DFT results

WC predicts that NiCu3Al8 [C222] (at 12 GPa) has a volume of 13.2 Å³ per atom.
PBEsol+SOC gives body-centered cubic titanium a volume of 16.5 Å³ per atom. As measured, it has a volume of 17.68 Å³/atom (298 K, diffraction).
r2SCAN+D3(BJ) predicts that ZnGaSnBi$_3$ [Imm2] has a volume of 33.3 Å³ per atom.
PET-OMAD-S (machine-learned potential) gives KRhS$_2$ [R3m] a volume of 19.5 Å³ per atom.